Computed values

According to LDA, trigonal BaSi2 in P-3m1 (+1.5% biaxial strain in the (10-10) plane) has a volume of 24.5 Å3/atom. As measured, unstrained BaSi2 (P-3m1) has a volume of 25.20 Å³/atom (diffraction).